DFT results

Er2Be2SiO7 [P-421m]
functional: r2SCANh
remark: 4f moments left out
magnetic moment: 0.0 μB/atom

niobium telluride Nb2Te [P4/nmm, tetragonal]
functional: Eliashberg theory (on r2SCAN's linear response, with PBEsol's spin-orbit correction)
coherence length without defects: 11.5 nm
product of λ and the phonons' mean square energy in r2SCAN, with any correction for spin-orbit coupling: 284 meV²
logarithmic mean energy of the phonons that couple in r2SCAN, with any correction for spin-orbit coupling: 12.6 meV

cesium gallium antimonide Cs6GaSb3 [P21/m, monoclinic]
functional: r2SCAN meta-GGA
volume: 45 Å³/atom
measured: volume = 44.01 Å³/atom (diffraction)

holmium thallium antimonide Ho5Tl2Sb2 [Cmce, orthorhombic]
functional: r2SCAN meta-GGA
density: 9.77 g/cm³
energy above competing phases: -3 meV/atom
states at Fermi level: 0.57 per eV per atom

terbium gallium borate [R32, rhombohedral]
functional: HSE06 hybrid DFT
remark: 4f levels left out
calculated band gap: 6.7 eV

calcium tin selenide Ca3SnSe4 [R-3m, rhombohedral]
functional: HSE06 hybrid DFT
calculated band gap: 2.1 eV

Co21Ge2B6 [Fm-3m, cubic]
functional: r2SCAN meta-GGA
volume: 10 Å³/atom

Heusler Ni2HfAl [Fm-3m, cubic]
functional: Ziman's formula (on r2SCAN's electron-phonon coupling, with PBEsol's spin-orbit correction)
rise of the phonon-limited resistivity with temperature at 300 K: 0.349 % per K

Co2ZrO6 [P-31m], double counting: following, bands: pbesol, kelvin: 600, wavelength: 5000
functional: PBEsol+DMFT at 600 K with no U on the anions, paramagnetic, from the conductivity under 0.5 eV
plasma energy of the conductivity under 0.5 eV by DMFT: 2.40 eV

Sc3Ge2S (1 0 3) surface [Immm, orthorhombic]
functional: r2SCAN meta-GGA
surface energy: 0.8 J/m2

In3AlBi4 [P-43m], (311) surface
functional: r2SCAN+rVV10
surface energy: 0.5 J/m2

hafnium zirconium nitride Hf4ZrN5 [I4/m, tetragonal]
functional: DFT (PBEsol)
formation energy: -1.9 eV/atom

dolomite-type SrMg(CO3)2
functional: r2SCAN meta-GGA
shear modulus: 38 GPa
Young's modulus: 100 GPa

spinel iron orthogermanate
functional: PBEsol+U, on the structure from r2SCAN+U
electronic permittivity: 4.85

magnesium zinc telluride Mg3ZnTe4 [P-43m, cubic]
functional: Slack's formula on r2SCAN+rVV10's elastic constants
lattice thermal conductivity at 300 K by Slack's formula: 1.2 W/(m K)

triclinic magnesium pyrovanadate
functional: AMSET (on r2SCAN's bands)
mobility of electrons in the photodiode: 0.7 cm²/(V s)
mobility of holes in the photodiode: 1.8 cm²/(V s)

InSiS3 [P-31m, trigonal]
functional: HSE06+D3
calculated least direct gap: 3.02 eV
density: 3.82 g/cm³
energy above competing phases: 4 meV/atom

NdFe6Ga6 intermetallic [Immm, orthorhombic]
functional: r2SCAN meta-GGA
remark: 4f moments left out
largest atomic moment: 2.54 μB
magnetisation: 0.83 T
size of the spin polarisation at Fermi level: 22 %
lead of parallel spins over the best other order: 16 meV per magnetic atom

monoclinic Nb12O29
functional: r2SCANh
remark: the magnetic order is undecided
magnetic moment: 0.0 μB/atom

silver magnesium gallium telluride AgMg2GaTe4 [I-42m, tetragonal]
functional: DD-RSH-CAM with spin-orbit coupling
calculated band gap: 2.4 eV

Zn2TeSe [P-4m2, tetragonal]
functional: HSEsol
magnetic moment: 0.0 μB/atom

barium strontium molybdenum oxide Ba2SrMoO6 [P21/c, monoclinic], bands: hse06, direction: fastest, kelvin: 300, field: 100, length: 50
functional: ensemble Monte Carlo (on r2SCAN's valleys corrected by HSE06)
remark: with couplings borrowed from higher states
maximum drift velocity of electrons: 0.87 10⁷ cm/s
field at which electrons reach 90% of their maximum velocity: 640 kV/cm
fall of the electrons' velocity between the field of its maximum and twice that field: 8 %
drift velocity of electrons at 100 kV/cm: 0.31 10⁷ cm/s
mean energy of electrons at 100 kV/cm: 0.052 eV
mean velocity of electrons over their first 50 nm at 100 kV/cm: 0.29 10⁷ cm/s

Pb2TeO5 [C2/c, monoclinic]
functional: r2SCAN meta-GGA
calculated band gap: 2.7 eV

platinum digermanide [Pnnm, orthorhombic]
functional: r2SCAN meta-GGA
density: 10.62 g/cm³
energy above competing phases: 16 meV/atom
cohesive energy: 4.79 eV/atom
states at Fermi level: 0.34 per eV per atom